Crystal	Space group	observed	Functional	Average volume per atom [Å^3/atom]
AgCs₆CuO₂	P6̄m2	-	r2SCAN	40
moissanite-6H (silicon carbide)	-	volume 10.36 Å³/atom (6-layer polytype, diffraction)	SevenNet-l3i5 (machine-learned potential)	10